DFT results

- theta-TaN: GGA-PBEsol volume 10.6 Å³/atom [expt.: volume = 10.78 Å³/atom (diffraction)]